AgSb2F12 (P-1): theory against experiment

Highest zone-center phonon (calculated without LO-TO splitting). Experiment gives 718 cm⁻¹ (Raman spectroscopy). Calculations give 700 cm⁻¹ with r2SCAN+rVV10.

Volume. Measurements give 14.65 Å³/atom (diffraction). Calculations give 13.67 Å³/atom with r2SCAN+rVV10, 14.47 Å³/atom with DFT-r2SCAN, 15.71 Å³/atom with BEEF-vdW, 14.48 Å³/atom with rVV10, 14.67 Å³/atom with HSE06+D3(BJ), 14.99 Å³/atom with vdW-DF2 and 14.06 Å³/atom with r2SCAN+D3(BJ).